Calculated properties

With PBE+U, we obtain for Sr2Gd2Pd5P5 (No. 63) a largest spin moment on one atom of 6.910 μB.
With mBJ, we obtain for nickel tungstate (No. 13) ([001] axis strained uniaxially by -3.6%) a largest spin moment on one atom of 1.795 μB. When unstrained NiWO4 (P2/c) is measured, the ordered moment is 2.25 μB (single crystal, for Ni, single-crystal neutron diffraction).